First-principles data

NaSnAs in Pca2$_{1}$, No. 29 was studied in r2SCAN, where its net magnetization equals 0.00 μB/atom. In the lab, Nd3B2N4 (Immm) shows a density of 7.13 g/cm³ (orthorhombic, calculated from X-ray cell). Within r2SCAN, Nd$_{3}$B$_{2}$N$_{4}$ in Immm, No. 71 is found to have a density of 7.02 g/cm3, an E$_{hull}$ (compound itself excluded from the hull) of -10 meV/atom and an electronic density of states at the Fermi level N(E$_{F}$) of 0.11 per eV per atom. Within r2SCAN+rVV10, Ba$_{4}$Sb$_{2}$O in I4mm, No. 107 (remark: without LO-TO splitting) is found to have a top zone-centre optical mode of 216 cm⁻¹. Na2Al2O(BO3)2 in P-31c was studied in r2SCAN+rVV10, where its net magnetization equals 0.00 μB/atom. Within r2SCAN, K$_{3}$NaSr$_{4}$Bi$_{4}$ in P$\bar{3}$m1, No. 164 is found to have a ΔH$_{f}$ of -0.87 eV per atom. Within r2SCAN, lithium tetrafluoroaluminate in Cmc2$_{1}$, No. 36 is found to have an ε$_{∞}$ of 1.87, a lowest optical phonon frequency at Γ of -131 cm⁻¹ and a highest phonon frequency at Γ with the non-analytical term correction of 821 cm⁻¹. As measured, LaPO4 (P21/c) has a formation enthalpy of -1994 kJ/mol, or -3.445 eV/atom (powder, 298 K, oxide melt solution calorimetry). Within r2SCAN, LaPO4 in P21/c is found to have a ΔH$_{f}$ of -3.30 eV per atom. Within r2SCAN, Ba$_{2}$Sn$_{2}$TeS$_{3}$ in P1, No. 1 is found to have a ΔH$_{f}$ of -1.43 eV per atom. CeRuH$_{3}$ in Pm$\bar{3}$m, No. 221 was studied in r2SCAN, where its site magnetic moment (max.) equals 0.99 Bohr magnetons, its saturation magnetic polarisation J$_{s}$ equals 0.24 T, its unsigned degree of spin polarisation at E$_{F}$ equals 41 % and its ferromagnetic stabilization energy relative to the lowest competing magnetic order equals 8 meV per magnetic atom. Within r2SCAN, Mg$_{4}$Ti$_{4}$C$_{3}$O$_{5}$ in R$\bar{3}$m, No. 166 is found to have a net magnetization of 0.00 μB/atom. Within PBEsol with the coupling to phonons, thorium monotelluride in P$\bar{6}$m2, No. 187 is found to have a Sommerfeld coefficient of 3.62 mJ/(mol K²). Within r2SCAN+rVV10, GeSiAs$_{2}$ in P6$_{3}$/mmc, No. 194 is found to have a hole effective mass in the heaviest direction of 0.715 m0, a separation ΔE between the top valence band and the next lower band at the hole band edge of 0.96 eV, an average effective mass of the heavier carrier of 0.27 m0 and an electron–hole directional contrast of 6.2. Within r2SCAN, samarium pyrogermanate in P2$_{1}$/c, No. 14 is found to have a V/N of 12.8 Å^3/atom. Within HSE06, Cs2ThO3 in P63/mcm is found to have a calculated minimum vertical gap between the valence and conduction bands of 4.01 eV. LaTcSi in P4/nmm was studied in PBEsol, where its V/N equals 21.2 Å^3/atom. HfZr3 in Pm-3m (compare: mixture) was studied in PBE, where its PBE-optimized volume equals 23.04 Å^3/atom and its GGA-PBE formation energy E$_{form}$ equals 0.049 eV per atom. Within PBEsol, LuRhAl5 in P4/mmm is found to have a ρ(300 K) of 11.1 μΩ·cm. Within r2SCAN, K$_{2}$Hf(BO$_{3}$)$_{2}$ in P$\bar{3}$m1, No. 164 is found to have a density of 4.08 g/cm3. LaGeI in P$\bar{3}$m1, No. 164 was studied in LDA, where its net magnetization equals 0.00 μB/atom. Within HSE06+D3, AsSeCl in P21/c is found to have a V/N of 24.8 Å^3/atom. La2O2Te in I4/mmm was studied in r2SCAN, where its effective mass of electrons equals 1.83 m0. Cd$_{7}$Se$_{6}$Br$_{2}$ in P$\bar{4}$m2, No. 115 was studied in r2SCAN+D4, where its V/N equals 29.5 Å^3/atom. Zr5AlSb3 in P63/mcm was studied in PBEsol, at 300 K with vibrations, where its PBEsol volume at room temperature including vibrational effects equals 20.79 Å^3/atom. ScAuSi in P-6m2 was studied in r2SCAN, where its root mean square Fermi velocity equals 3.86 10⁵ m/s.